MgSnO3 (space group P-31c) / DFT (r2SCAN) / density: 5.47 g/cm³ / cohesive energy: 4.92 eV/atom
Cr2TiO5 (space group C2/c) / r2SCAN+U / density: 4.72 g/cm³ / energy above competing phases: 55 meV/atom
(As2I4)(NH3) (space group P1) / hybrid DFT (HSE06) / calculated least direct gap: 2.37 eV
SbAsSe3 (space group R3m) / r2SCAN+rVV10 / net magnetic moment: 0.00 μB/atom
Na4SiSe4 (space group Pnma) / r2SCANh / calculated least direct gap: 3.38 eV / calculated band gap with spin-orbit coupling: 3.37 eV / density: 3.09 g/cm³ / energy above competing phases: 8 meV/atom
Hf3Ti2Ni4Ir11 (space group P4/mmm) / DFT (r2SCAN) / formation energy: -0.73 eV/atom
cubic perovskite RbHgF3 / DFT (r2SCAN) / formation energy: -2.16 eV/atom
BeP2O4F4 (space group P41212) / r2SCAN+rVV10 / formation energy: -2.77 eV/atom
DyPtCuGe2 (space group P4/nmm) / DFT (PBE) (remark: 4f moments left out) / net magnetic moment: 0.00 μB/atom
In2SnTe (space group I-42d) / HSE06+D3 / calculated band gap: 0.54 eV
Cs2TlCuF6 (space group Fm-3m) / DFT (r2SCAN) / density: 5.85 g/cm³ / energy above competing phases: 26 meV/atom
BaBiF5 (space group R3m) / PBE0 / calculated least direct gap: 7.60 eV / density: 7.03 g/cm³ / energy above competing phases: 120 meV/atom
Pb2GaTaO6 (space group Fm-3m) / DFT (r2SCAN) / formation energy: -2.12 eV/atom
CsPt3In4 (space group P4/mmm), spin-unpolarized / DFT (r2SCAN) / shear modulus: 15 GPa / Young's modulus: 35 GPa
SmMgSn (space group I4/mmm) / DFT (r2SCAN) / density: 6.11 g/cm³ / energy above competing phases: -61 meV/atom / states at Fermi level: 0.37 per eV per atom
HP2O2F3 (space group P-1) / r2SCAN+D3 / volume: 13.8 Å³/atom
Mn2VO5 (space group C2/c) / PBE+U / formation energy: -2.20 eV/atom
IrTe3 (space group R-3c) / DFT (r2SCAN) / formation energy: -0.21 eV/atom
aragonite CaCO3 (space group Pnma) / hybrid DFT (HSE06) / calculated least direct gap: 6.22 eV
EuSO4·H2O (space group P1) / DFT (r2SCAN) / volume: 11.9 Å³/atom
ganomalite (Ca5Pb9MnSi9O33) / DFT (r2SCAN) / volume: 14.9 Å³/atom; vs experiment: volume = 14.93 Å³/atom (diffraction)
H2Cl2O5 (space group P1) / r2SCAN+D4 / calculated least direct gap: 3.93 eV
Ba3P14 (space group P-1) / r2SCAN+rVV10 / density: 3.00 g/cm³ / energy above competing phases: 116 meV/atom / cohesive energy: 3.82 eV/atom
MnH3P2O8 (space group P-1) / r2SCAN+U+rVV10 / formation energy: -1.90 eV/atom
YbZnSn (space group P63mc) / DFT (r2SCAN) / bulk modulus: 59 GPa
Ca5Cu2Cd (space group I4/mcm) / DFT (r2SCAN) / net magnetic moment: 0.00 μB/atom
HfSiTe4 (space group Cmc21) / r2SCAN+rVV10 / volume: 29.0 Å³/atom
Li2InAlS4 (space group Pc) / DFT (r2SCAN) / volume: 21.3 Å³/atom
Nb3F14 (space group C2/m) / DFT (r2SCAN) / density: 3.82 g/cm³ / energy above competing phases: 1 meV/atom / cohesive energy: 5.17 eV/atom
Cs2PaTaTe6 (space group Fm-3m) / r2SCAN+rVV10 / density: 6.46 g/cm³ / energy above competing phases: 118 meV/atom / cohesive energy: 4.01 eV/atom / states at Fermi level: 0.43 per eV per atom
PbAl(OH)2F3 (space group P-1) / r2SCAN+rVV10 / formation energy: -2.47 eV/atom
Cs2Ta3I6Cl3 (space group C2/m) / rev-vdW-DF2 / density: 5.59 g/cm³ / energy above competing phases: 5 meV/atom